Computed values

We ran DFT (PBEsol) on Y2TeS (space group P63/mmc) and found that its D(E) averaged from about 0.2 eV below to about 0.2 eV above EF is 0.264 states/eV per atom, its G_VRH is 47.62 GPa, its E_VRH is 120.2 GPa, its C11 is 125.7 GPa, its C12 is 52.99 GPa and its C13 is 65.98 GPa.
We ran PET-OMAD-S (machine-learned potential) on As3PZn2 (space group Cmc2_1, orthorhombic) and found that its cell volume per atom is 21.4 Å³/atom.
When Au2BaMg2 (space group I4/mmm, tetragonal) (uniaxially strained by -0.75% along [001]) is calculated with DFT-LDA, the cell volume per atom is 23.6 Å³/atom.
We ran MACE-MPA-0 (machine-learned potential) on La2Cu2O5 (space group Pbam) (+1.2% biaxial strain in the (001) plane) and found that its cell volume per atom is 12.8 Å³/atom. When unstrained La2Cu2O5 (Pbam) is measured, the volume is 12.52 Å³/atom (296 K, diffraction).
We ran DD-RSH-CAM on K2Na2PoTe (space group P4/nmm) and found that its calculated VBM–CBM gap is 2.73 eV.
When NaPdSr3 (space group I4mm, tetragonal) is calculated with DFT (PBEsol), the cell volume per atom is 41.3 Å³/atom.
We ran r²SCAN+rVV10 on SnReS4 (space group C2/m) and found that its D(E) averaged from about 0.2 eV below to about 0.2 eV above EF is 0.328 states/eV per atom, its degree of spin polarisation around EF is 50.52 % and its largest atomic spin magnetic moment is 1.800 μ_B.
When C2CaCdO6 (space group R-3, rhombohedral) is calculated with DD-r²SCANH, the calculated smallest direct gap is 8.524 eV.
We ran rSCAN on B4Mo3Pt (space group Pmmm, orthorhombic) (uniaxially strained by +1.5% along [100]) and found that its power reflection coefficient at 589 nm is 60.08 %, its n(589 nm) is 3.202, its k (589 nm) is 3.799, its n(193 nm) is 2.080 and its k (193 nm) is 2.311.
We ran DFT-LDA on Cu2IrSc4Zn (space group R-3m, rhombohedral) and found that its D(E) averaged from about 0.2 eV below to about 0.2 eV above EF is 0.696 states/eV per atom.
We ran r2SCAN meta-GGA on YPtAlGe (space group Cmcm) (-3% biaxial strain in the (001) plane) and found that its longest Ge–X distance (X = first-shell neighbor) is 2.479 Å.
We ran r2SCAN meta-GGA on Si-III (uniaxially strained by +3.6% along [001]) and found that its calculated density is 2.479 g cm⁻³, its mean distance to the closest neighbouring atom is 2.326 Å, its minimum distance from Si to its nearest neighbors is 2.326 Å, its longest Si–X distance (X = first-shell neighbor) is 2.439 Å and its mean transverse normal strain is -0.550 %. In experiments on Si (Si-III (gamma), cubic, Ia-3), the density is 2.559 g/cm³ (metastable, after pressure release).
When Ni3Ti (space group Pmmn, orthorhombic) (under 15 GPa pressure) is calculated with MS-PBEl, the cell volume per atom is 10.8 Å³/atom. When Ni3Ti (P63/mmc) at ambient pressure is measured, the volume is 11.67 Å³/atom (diffraction).
When Hf2MoSe4Te2 (space group P-6m2) (on the lattice of W2MoSe4Te2) is calculated with rev-vdW-DF2, the D(E) averaged from about 0.2 eV below to about 0.2 eV above EF is 0.357 states/eV per atom.
When C2N4O4Se3 (space group C2/c, monoclinic) is calculated with rVV10, the cell volume per atom is 15.8 Å³/atom.
When InMgNiPt (space group F-43m, cubic) (uniaxially strained by -1% along [111]) is calculated with HSE06 hybrid DFT, the calculated VBM–CBM gap is 0.00 eV.
We ran SevenNet-l3i5 (machine-learned potential) on AuIn2Ni5 (space group I4/mmm, tetragonal) (lattice parameters set to CoNi5In2 values) and found that its bulk modulus K is 202 GPa.
We ran HSE06+BSE on C10H6In2F4N4 (space group C2/m, monoclinic) and found that its EB of the lowest-lying direct exciton is 1.183 eV and its 589 nm refractive index with excitonic contributions included is 1.835.
We ran r²SCAN+rVV10 on Co3Cu4Fe3 (space group P3m1, trigonal) and found that its D(E) averaged from about 0.2 eV below to about 0.2 eV above EF is 0.696 states/eV per atom, its degree of spin polarisation around EF is -59.20 % and its largest atomic spin magnetic moment is 2.849 μ_B.
When GaS4V2 (space group I4_1/amd, tetragonal) (uniaxially strained by -1% along [110]) is calculated with DFT (PBEsol), the D(E) averaged from about 0.4 eV below to about 0.4 eV above EF is 0.602 states/eV per atom, the largest atomic spin magnetic moment is 1.788 μ_B, the energy relative to the unstrained structure is 0.204 meV per atom and the uniaxial normal stress (compression negative) is -0.726 GPa.
When Cr8GaIn (space group P4/m, tetragonal) (+1.5% shear deformation between [110] and [001]) is calculated with MS-B86bl, the total magnetic moment per atom is 0.00 μB/atom.
We ran HSE06+D3 on Ti2I5Br (space group Amm2) (+1% biaxial strain in the (001) plane) and found that its calculated VBM–CBM gap is 1.55 eV.
When Mg3HfTi2Pd6 (space group Cmmm) is calculated with MACE-MPA-0 (machine-learned potential), the cell volume per atom is 16.7 Å³/atom.
We ran DD-r²SCANH on C38H22 (space group P2_1/c, monoclinic) (under 1 GPa pressure) and found that its calculated smallest direct gap is 2.353 eV.